Computed values

Ga1 O6 Sc3 (R-3) was studied in DFT-r2SCAN, where its optical dielectric constant equals 4.18, its lowest zone-centre optical mode frequency equals 149 cm⁻¹ and its maximum phonon frequency ω_max at Γ (with NAC) equals 726 cm⁻¹. Cd1 Mg2 O3 (Immm) was studied in r2SCAN0, where its optical dielectric constant equals 3.43, its lowest zone-centre optical mode frequency equals 139 cm⁻¹ and its maximum phonon frequency ω_max at Γ (with NAC) equals 675 cm⁻¹. Within DFT-r2SCAN, Ba3 Nb2 O9 Sr1 (P-3m1) is found to have an optical dielectric constant of 4.23, a lowest zone-centre optical mode frequency of -88 cm⁻¹ and a maximum phonon frequency ω_max at Γ (with NAC) of 829 cm⁻¹. Ca1 Fe1 O2 (P-421m) was studied in HSE06, on the structure from r2SCAN, where its optical dielectric constant equals 4.72. C1 Cl1 La1 N2 (P21/m) was studied in r2SCANh, where its optical dielectric constant equals 4.23, its lowest zone-centre optical mode frequency equals 76 cm⁻¹ and its maximum phonon frequency ω_max at Γ (with NAC) equals 2207 cm⁻¹. Within DFT-r2SCAN, N2 Nb1 O2 Ta1 (P21) is found to have an optical dielectric constant of 8.65, a lowest zone-centre optical mode frequency of 140 cm⁻¹, a maximum phonon frequency ω_max at Γ (with NAC) of 830 cm⁻¹ and a mean polar phonon frequency of 352 cm⁻¹. Within r2SCANh, ilmenite-type LiNbO3 (R-3) is found to have an optical dielectric constant of 3.99, a lowest zone-centre optical mode frequency of 176 cm⁻¹ and a maximum phonon frequency ω_max at Γ (with NAC) of 841 cm⁻¹. Experiment gives LiNbO3 (R3c) an electronic permittivity of 4.5 (single crystal, at 1060 nm, square of refractive index at 1.06 um). β-ZnMoO4 was studied in r2SCANh, where its optical dielectric constant equals 5.05, its lowest zone-centre optical mode frequency equals 91 cm⁻¹ and its maximum phonon frequency ω_max at Γ (with NAC) equals 928 cm⁻¹. Within DFT-r2SCAN, As1 P3 Sn2 Zn2 (C2) is found to have an optical dielectric constant of 11.18, a lowest zone-centre optical mode frequency of 79 cm⁻¹, a maximum phonon frequency ω_max at Γ (with NAC) of 352 cm⁻¹ and a largest eigenvalue of the static dielectric tensor of 13.67. Within r2SCANh, O12 Pb4 Ti1 Zr3 (Pm) is found to have an optical dielectric constant of 5.32, a lowest zone-centre optical mode frequency of 30 cm⁻¹ and a maximum phonon frequency ω_max at Γ (with NAC) of 785 cm⁻¹. Cr1 N2 (P63/mmc) was studied in DFT-r2SCAN, where its optical dielectric constant equals 24.14, its lowest zone-centre optical mode frequency equals 226 cm⁻¹, its maximum phonon frequency ω_max at Γ (with NAC) equals 1201 cm⁻¹ and its mean polar phonon frequency equals 700 cm⁻¹. Fe1 O6 Sb1 Zr1 (P21/c) was studied in HSE06, on the structure from r2SCAN, where its optical dielectric constant equals 4.61. Mg4 Se5 Zn1 (Cmc21) was studied in HSEsol, where its optical dielectric constant equals 4.60, its lowest zone-centre optical mode frequency equals 32 cm⁻¹ and its maximum phonon frequency ω_max at Γ (with NAC) equals 345 cm⁻¹. Within DFT-r2SCAN, In1 S3 Si1 (P-31m) is found to have an optical dielectric constant of 6.25. Within DFT-r2SCAN, CaCdF4 (I41/amd) is found to have an optical dielectric constant of 2.41. Al5 S21 Y9 (R3) was studied in DFT-r2SCAN, where its optical dielectric constant equals 6.20, its lowest zone-centre optical mode frequency equals 61 cm⁻¹, its maximum phonon frequency ω_max at Γ (with NAC) equals 508 cm⁻¹ and its mean polar phonon frequency equals 173 cm⁻¹. Within DFT-r2SCAN, Ge1 Mg2 P4 Sn1 (I-4) is found to have an optical dielectric constant of 8.27, a lowest zone-centre optical mode frequency of 101 cm⁻¹, a maximum phonon frequency ω_max at Γ (with NAC) of 404 cm⁻¹ and a largest eigenvalue of the static dielectric tensor of 11.1. As5 Li11 Zr1 (Cm) was studied in DFT-r2SCAN, where its optical dielectric constant equals 7.68, its lowest zone-centre optical mode frequency equals 52 cm⁻¹, its maximum phonon frequency ω_max at Γ (with NAC) equals 480 cm⁻¹ and its mean polar phonon frequency equals 67 cm⁻¹. Within HSEsol, chalcopyrite AgInS2 (I-42d) is found to have an optical dielectric constant of 6.05, a lowest zone-centre optical mode frequency of 38 cm⁻¹ and a maximum phonon frequency ω_max at Γ (with NAC) of 359 cm⁻¹. ZnAlPS (R3m) was studied in HSEsol, where its optical dielectric constant equals 6.26, its lowest zone-centre optical mode frequency equals 62 cm⁻¹ and its maximum phonon frequency ω_max at Γ (with NAC) equals 507 cm⁻¹. GaAlN2 (P3m1) was studied in DFT-r2SCAN, where its optical dielectric constant equals 4.76, its lowest zone-centre optical mode frequency equals 191 cm⁻¹, its maximum phonon frequency ω_max at Γ (with NAC) equals 836 cm⁻¹ and its mean polar phonon frequency equals 589 cm⁻¹. As measured, Al0.5Ga0.5N (alloy, P63mc) has an electronic permittivity of 4.4 (film, in the basal plane, infrared ellipsometry). Within HSE06, on the structure from r2SCAN+U, inverse spinel NiFe2O4 (Imma) is found to have an optical dielectric constant of 5.34. Measurements on NiFe2O4 (spinel, Fd-3m) find an electronic permittivity of 7 (at 5000 nm, real part at about 5 um, above lattice modes, infrared optical constants). Within DFT-HSE06, Na2Ca3I8 (R-3m) is found to have an optical dielectric constant of 3.10, a lowest zone-centre optical mode frequency of 31 cm⁻¹ and a maximum phonon frequency ω_max at Γ (with NAC) of 218 cm⁻¹. Within DFT-r2SCAN, Al1 B2 O6 Sb1 (R-3) is found to have an optical dielectric constant of 4.14, a lowest zone-centre optical mode frequency of 122 cm⁻¹ and a maximum phonon frequency ω_max at Γ (with NAC) of 1384 cm⁻¹. Within r2SCANh, Ge1 O6 Te2 (P21/c) is found to have an optical dielectric constant of 3.50, a lowest zone-centre optical mode frequency of 64 cm⁻¹ and a maximum phonon frequency ω_max at Γ (with NAC) of 821 cm⁻¹. Cd1 Li2 O4 Ti1 (I-42m) was studied in r2SCANh, where its optical dielectric constant equals 3.49, its lowest zone-centre optical mode frequency equals 125 cm⁻¹ and its maximum phonon frequency ω_max at Γ (with NAC) equals 837 cm⁻¹. Within DFT-r2SCAN, Ba1 Cu1 S3 Sc1 (Cmcm) is found to have an optical dielectric constant of 6.87, a lowest zone-centre optical mode frequency of 65 cm⁻¹, a maximum phonon frequency ω_max at Γ (with NAC) of 348 cm⁻¹ and a mean polar phonon frequency of 151 cm⁻¹. brannerite-type CuV2O6 (C2/m) was studied in HSE06, on the structure from r2SCAN+U, where its optical dielectric constant equals 5.16. CaAl2O4 (P21/c) was studied in r2SCANh, where its optical dielectric constant equals 2.74, its lowest zone-centre optical mode frequency equals 76 cm⁻¹ and its maximum phonon frequency ω_max at Γ (with NAC) equals 946 cm⁻¹. Li2 O25 Ti12 (P1) was studied in DFT-HSE06, where its optical dielectric constant equals 4.39, its lowest zone-centre optical mode frequency equals -44 cm⁻¹ and its maximum phonon frequency ω_max at Γ (with NAC) equals 1022 cm⁻¹. Within DFT-r2SCAN, scheelite-type ThGeO4 is found to have an optical dielectric constant of 4.11, a lowest zone-centre optical mode frequency of 112 cm⁻¹, a maximum phonon frequency ω_max at Γ (with NAC) of 803 cm⁻¹ and a mean polar phonon frequency of 183 cm⁻¹. Li2 O3 Si1 (Cmc21) was studied in PBE0, where its optical dielectric constant equals 2.51, its lowest zone-centre optical mode frequency equals 210 cm⁻¹ and its maximum phonon frequency ω_max at Γ (with NAC) equals 1153 cm⁻¹.